Crystal & Symmetry & System & Functional & Remark & Result & measured \\
\hline
NbIr3 & Pm-3m & V substituting for Ir, 1 in 24 & HSE06 & - & density of states within about 0.4 eV of the Fermi energy 0.265 states/eV per atom & - \\
BaAl2S4 & P4/nbm & - & r2SCAN & doubtful & reciprocal of the direction-averaged inverse hole effective mass 0.911 m_e & - \\
Zn2InSb2 & P-3m1 & (11-20) surface, 8.6 Å film & r2SCAN+SOC & doubtful: it includes the strain energy of another functional's geometry & surface energy σ 0.44 J m-2 & - \\
Hf3ZrBi2As2 & P3m1 & - & PET-OMat-S (machine-learned potential) & - & arithmetic mean of the Voigt and Reuss shear moduli 49.26 GPa; Young's modulus E in the Hill approximation 127.5 GPa; c11 142.7 GPa; c12 77.78 GPa; c13 80.72 GPa; c33 166.6 GPa & - \\
Sn2Ge3SeTe4 & R3m & (11-20) surface plane, 8.7 Å thick layer & HSE06 & - & E_vac − E_CBM 3.88 eV & - \\
La2PtSi2 & C2/m & - & TM & doubtful: it includes the strain energy of another functional's geometry & formation energy -1.00 eV/atom & - \\
orthorhombic CuGeO3 & - & substitutional Ru impurity at the Ge site, 25% Ru-doped & HSE06 & not the ground state; doubtful & total spin magnetic moment of the cell 3.999 Bohr magnetons & - \\
LiIn2BiS2 & I-4m2 & - & HSE06 & - & calculated Eg 0.00 eV & - \\
Sr3Pd4Sb4 & Pmmm & neutral Sb-on-Pd antisite (site 2 of 3), 33-atom cell & r2SCAN & - & density of states within about 0.4 eV of the Fermi energy 0.352 states/eV per atom & - \\
GaAl3PSb3 & Pm & - & LDA & - & calculated largest spacing between adjacent energy levels near the Fermi level 0.281 eV; calculated energy gap between occupied and unoccupied states 0.281 eV & - \\
Sn14SiC & I-42m & - & vdW-DF-C09 & - & density of states within about 0.4 eV of the Fermi energy 0.191 states/eV per atom & - \\
Hf3VSe6Te2 & Pm & 2D sheet, 2 ML & HSE06+D3(BJ) & - & density of states within about 0.2 eV of the Fermi energy 0.225 states/eV per atom; spin polarization P close to the Fermi level 36.56 %; largest atomic spin magnetic moment 1.823 Bohr magnetons & - \\
Pb4SnSe2Te3 & Imm2 & (010) surface, 12.6 Å film & LDA & - & E_vac − E_VBM 4.72 eV & - \\
CsRbI2Cl12 & R-3m & - & PET-MAD-S 1.6+D3(BJ) (machine-learned potential) & - & Debye temperature derived from elastic moduli 161.8 K & - \\
CsHg2InSe4 & I222 & substitutional As impurity at the Se site, 1/16 substitution & PBEsol & - & substitution energy E_sub 1.73 eV & - \\
Mn2Fe7Co & P1 & - & MACE-MPA-0 (machine-learned potential) & - & formation energy 0.04 eV/atom & - \\
ilmenite-type CaSnO3 & - & - & r2SCAN & - & average volume per atom 13.4 Å^3/atom & volume = 13.29 Å³/atom (diffraction) \\
Pd3Se4 & I41/amd & substitutional Te impurity at the Se site, 1/16 substitution & r2SCAN & - & substitution energy E_sub 0.07 eV & - \\
NbMoSi2C4 & P3m1 & - & LDA & - & density of states within about 0.4 eV of the Fermi energy 0.478 states/eV per atom & - \\
V4AgS8 & I-4m2 & (001) surface plane, 4.8 Å thick layer & r2SCAN+D3(BJ) & doubtful: the reference from which the result counts may be unsound & surface energy σ 0.32 J m-2 & - \\
AlB2-type HfB2 & - & (10-11) surface plane, 19.2 Å thick layer & r2SCAN & - & surface energy σ 3.05 J m-2 & - \\
SrIrO4 & C2/c & (001) surface plane, 10.2 Å thick layer & PBEsol & - & density of states within about 0.2 eV of the Fermi energy 0.554 states/eV per atom & - \\
WPt3Cu2 & P4/mmm & - & r2SCAN & - & calculated Eg 0.00 eV & - \\
V4O9Br & P1 & widely separated impurity pair & HSE06 & - & calculated largest spacing between adjacent energy levels near the Fermi level 1.388 eV; calculated energy gap between occupied and unoccupied states 0.673 eV; total spin magnetic moment of the cell 2 Bohr magnetons; largest atomic spin magnetic moment 0.616 Bohr magnetons & - \\